Calculated properties

We ran PBE+U on a sheet of CoCl2 and found that its ionization potential (IP) is 7.42 eV.

We ran rev-vdW-DF2 on InB7N8 (Cmm2) and found that its unit-cell edge length a is 5.327 angstrom, its lattice parameter b is 12.81 angstrom, its c-axis lattice parameter is 4.582 angstrom, its crystal density is 3.214 g cm⁻³, its mean nearest-neighbor separation is 1.495 angstrom and its shortest bond length from In to its first coordination sphere is 1.865 angstrom.

We ran PBE on hexagonal Li3Sb (P63/mmc) and found that its theoretical lowest direct bandgap is 1.813 eV. When Li3Sb (Fm-3m) is measured, the smallest direct gap is 3.1 eV (film, optical).

We ran PBE on HfMnCu2S4 (I-42m) (remark: not the ground state) and found that its volume is 20.7 Å3/atom.